crystal & symmetry & case & functional & remark & result & measured \\
\hline
Co$_4$Pd intermetallic & I4/mmm & - & MEAM (force field) & - & bulk modulus 221 GPa & - \\
K2BaSnI6 & R3 & at 4 GPa & GGA-PBEsol & - & theoretical smallest direct gap 2.606 eV & - \\
ordered GeS$_{0.2}$Te$_{0.8}$ & C2/m & - & r²SCAN & - & volume 25.1 Å³ per atom & - \\
33R-SiC & R3m & - & HSE & - & theoretical band gap 2.92 eV & band gap 3.0 eV (33R) \\
strontium tungsten oxide (Sr$_3$WO$_6$) & C2/m & -1% biaxial strain in the (010) plane & HSE & - & electron effective mass 0.92 electron masses & - \\
Zr$_2$VAl$_3$ intermetallic & R$\bar{3}$m & spins ferromagnetic & r²SCAN & - & magnetic moment 0.19 μB per atom & - \\
TiFeNiZn intermetallic & F$\bar{4}$3m & on the lattice of TiFeNiAl & r²SCAN & doubtful & magnetic moment 0.20 μB per atom & - \\
rubidium strontium zinc sulfide (Rb$_2$SrZn$_2$S$_4$) & C2/m & - & GGA-PBEsol & without LO-TO splitting & highest zone-center phonon 321 cm⁻¹ & - \\
magnesium copper oxide (MgCu$_2$O$_3$) & Pmmn & - & r²SCAN & - & volume 9.9 Å³ per atom & volume 9.94 Å³/atom (diffraction) \\
lanthanum gold oxide (LaAuO$_2$) & Pnnm & +1% biaxial strain in the (010) plane & optB88-vdW & - & volume 17.4 Å³ per atom & - \\
SrCo2GeP & Cm & - & DFT-LDA & - & magnetic moment 0.00 μB per atom & - \\
barium bismuth sulfide (Ba$_6$Bi$_3$S$_2$) & I4/mmm & - & HSE & - & volume 44.3 Å³ per atom & - \\
Sr2Pd3CdBi4 & P-4m2 & - & MS-B86bl & doubtful & density of states within about 0.2 eV of the Fermi level 0.313 states/eV per atom & - \\
HgWF6 & R-3m & - & GGA-PBEsol & - & theoretical smallest direct gap 1.382 eV & - \\
TiMo$_5$Ir$_2$ intermetallic & P$\bar{4}$m2 & - & MACE-MPA-0 (machine-learned potential) & - & bulk modulus 237 GPa & - \\
NbFe$_2$ intermetallic & Fd$\bar{3}$m & - & GGA-PBEsol & - & density 9.100 g/cm³; mean distance to the nearest neighbour 2.499 Å; lattice constant a 6.684 Å; mean distance from the Nb site to its 16 nearest neighbours 2.802 Å & - \\
RbPbBi intermetallic & P6$_3$mc & on the lattice of RbSnBi & r²SCAN & - & bulk modulus 22 GPa & - \\
Ti3Ru & Immm & - & DFT-LDA & - & volume 14.7 Å³ per atom & - \\
zincblende MgTe & - & at 3 GPa & BLYP & - & volume 33.0 Å³ per atom & MgTe (P63mc) at ambient pressure: volume 33.00 Å³/atom (diffraction) \\
NaHSe & P2$_1$/m & - & HSE & - & theoretical smallest direct gap 3.505 eV & - \\
HfMg$_2$GeO$_6$ & R3 & - & SCAN & doubtful & hole mass (harmonic mean over directions) 1.653 m_e & - \\
ordered Mg$_{0.25}$Cd$_{0.25}$Zn$_{0.25}$Hg$_{0.25}$Te & Pmm2 & - & GGA-PBEsol & - & electron effective mass 0.07 electron masses & - \\
zirconium titanium aluminum antimonide (ZrTi$_5$AlSb$_2$) & Amm2 & - & r2SCAN+SOC & - & density of states within about 0.2 eV of the Fermi level 0.437 states/eV per atom & - \\
InB$_5$AsSb$_5$ & P3m1 & - & SevenNet-l3i5 (machine-learned potential) & - & shear modulus (Hill average) 36.56 GPa; Young's modulus (Hill average) 91.78 GPa; elastic constant C11 113.9 GPa; elastic constant C12 25.68 GPa; elastic constant C13 39.83 GPa; elastic constant C33 127.3 GPa & - \\